crystal; symmetry; case; method; remark; result; measured
Ga3Al2AsNP3; C2221, orthorhombic; +1% (001) biaxial strain; GGA-PBEsol; -; "E_strained − E_unstrained 1.586 meV atom⁻¹; mean in-plane stress σ_∥ (positive = tensile) 1.386 GPa"; -
Nb4Re; I4/m, tetragonal; -; r2SCAN meta-GGA; -; ΔH_f -0.19 eV/atom; -
Ta2O5; C2/m, monoclinic; -; GGA-PBEsol; -; "threshold energy for strong absorption (10 per micrometer) 3.754 eV; reflectivity R(λ = 589 nm) 12.97 %; refractive index at 589 nm 2.126; extinction coefficient at 589 nm 0.000; refractive index at 193 nm 1.924"; Ta2O5 (phase not stated): refractive index 2.28 (at 400 nm)
V5Ru4Ir; P4/mmm; -; PET-OMat-S (machine-learned potential); -; ΔH_f -0.24 eV/atom; -
alpha-WB; I41/amd; +4.5% uniaxial strain along [100], other dimensions held; WC; -; DOS near E_F (about ±0.2 eV) 0.322 states/eV per atom; -
Mn2NiGaN; P4/mmm, tetragonal; -; DFT-LDA; doubtful: it includes the strain energy of another functional's geometry; ΔH_f -0.39 eV/atom; -
CaZn2O3; I-4m2, tetragonal; -; GGA-PBEsol; doubtful; direction-averaged hole mass m_h (harmonic mean) 2.001 m0; -
La3CuSnSe7; P63, hexagonal; -; r2SCAN meta-GGA; -; "lattice parameter a 10.77 angstrom; c 6.363 angstrom; calculated density 5.982 g/cm3; mean NN distance 2.585 angstrom; minimum distance from Cu to its nearest neighbors 2.374 angstrom; d_max from Cu to its first coordination shell 2.374 angstrom"; a = 10.721, c = 6.277 Å (hexagonal), density 6.1208 g/cm³ (hexagonal, calculated from X-ray cell)
cubic WO3; -; under 20 GPa; DFT-LDA; -; V/N 12.7 Å^3/atom; WO3 (P21/c) at ambient pressure: volume 13.24 Å³/atom (diffraction)
Sc5P4S; I4/mmm, tetragonal; under 3 GPa; HSE06 hybrid DFT; -; calculated energy gap 0.00 eV; -
Pb4Se3Te; P2/c; -; GGA-PBEsol; -; ΔE relative to the Imm2 configuration -10.04 meV atom⁻¹; -
AlCu11; C2/m, monoclinic; -; r2SCAN meta-GGA; -; "DOS near E_F (about ±0.4 eV) 0.286 states/eV per atom; Hill-averaged shear modulus G_H 56.77 GPa; Young's modulus E in the Hill approximation 152.2 GPa; Hill-averaged Poisson ratio 0.340; v_L (polycrystal) 5.216 km s⁻¹; polycrystalline shear wave velocity 2.566 km s⁻¹"; -
BaMgAsH; P4/nmm, tetragonal; -; PBEsol+SOC; -; calculated minimum direct band gap 1.318 eV; -
La3Au2Sn4; C2/m, monoclinic; -; GGA-PBEsol; -; bulk elastic modulus 68 GPa; -
Mg3Zn3Se4Te2; P3m1, trigonal; -; PET-OMAD-S (machine-learned potential); -; V/N 26.2 Å^3/atom; -
Cd3ZnHg2O6; C2/c, monoclinic; -; HSE06 hybrid DFT; doubtful: it includes the strain energy of another functional's geometry; total energy minus that of the C2/m configuration in which 67% of pairs are unlike 0.980 meV atom⁻¹; -
FeGaI6; Cm, monoclinic; under 0.5 GPa; evGW@r²SCAN; -; calculated energy gap 4.47 eV; -
YNi2TaO6; R3, rhombohedral; -; r2SCAN meta-GGA; -; total magnetic moment per atom 0.00 Bohr magnetons per atom; -
Hg2Zn3S4Se; I-4m2, tetragonal; -; GGA-PBEsol; -; Debye characteristic temperature from elastic data 238.2 K; -
CdCoAl4O8; F-43m; on the lattice of CoCuAl4O8; GGA-PBEsol; -; total magnetic moment per atom 0.21 Bohr magnetons per atom; -
hcp Ru; P63/mmc, hexagonal; -; RPA@r²SCAN; -; total energy with respect to the face-centered cubic phase -108.6 meV atom⁻¹; -
Ba4Pd; Pm-3m; -; r²SCAN+rVV10; -; DOS near E_F (about ±0.2 eV) 0.800 states/eV per atom; -
Ta2MoIr8Ni; P3m1; -; SOGGA; doubtful: it includes the strain energy of another functional's geometry; ΔH_f -0.06 eV/atom; -
HfV2Ta6C6; Immm, orthorhombic; -1.2% (010) biaxial strain; GGA-PBEsol; doubtful: the average over energy may be far from the value at the Fermi level itself, and can even change the other way; DOS near E_F (about ±0.4 eV) 0.467 states/eV per atom; -
Mg2SnSiN4; I-42m, tetragonal; under 1.5 GPa; EV93; -; CBM effective mass 0.26 m0; -
Pb5SnTe6; C2/m, monoclinic; -; HSE06 hybrid DFT; -; V/N 34.2 Å^3/atom; -
Y3In4Al2; C2/m, monoclinic; -; optPBE-vdW; -; ΔH_f -0.43 eV/atom; -
Fe2PdNi5; Pbam, orthorhombic; -; MACE-MPA-0 (machine-learned potential); -; bulk elastic modulus 199 GPa; -
CuMnO2; P-1; -1% uniaxial strain along [100]; PBEsol+U; -; total magnetic moment per atom 0.00 Bohr magnetons per atom; -
Mo3Fe; Pm-3n, cubic; -; GGA-PBEsol; -; "largest on-site spin moment 1.790 Bohr magnetons; Hill-averaged Poisson ratio 0.297; v_L (polycrystal) 6.498 km s⁻¹; polycrystalline shear wave velocity 3.491 km s⁻¹; Debye characteristic temperature from elastic data 478.7 K"; -
chalcopyrite AgInSe2; I-42d, tetragonal; uniaxial strain ∥ [001]: +0.8%; B1WC; -; "calculated minimum direct band gap 0.857 eV; median energy of optical transitions 4.950 eV"; unstrained AgInSe2 (chalcopyrite, I-42d): band gap 1.24 eV (300 K)
TaNi5; P-62m, hexagonal; -; rSCAN; -; DOS near E_F (about ±0.2 eV) 0.758 states/eV per atom; -